Calculated properties

Q: What does r2SCAN+D3(BJ) give for 1T-HfS2 (P-3m1)?
A: The calculated band gap is 1.36 eV.
Measurements on it find a band gap of 1.96 eV (1T octahedral layered).

Task: estimate the PET-OMAD-S (machine-learned potential) result for Hg3CdSTe3 (Pmm2).
Answer: volume 31.9 Å³ per atom

Q: What does LAK give for AlIn2P2As (P3m1) (remark: doubtful: it includes the strain energy of another functional's geometry)?
A: The formation energy is -0.49 eV per atom.

Q: What does r²SCAN give for CdTl5Fe (Ama2) (remark: doubtful: it includes the strain energy of another functional's geometry)?
A: The formation energy is 0.29 eV per atom.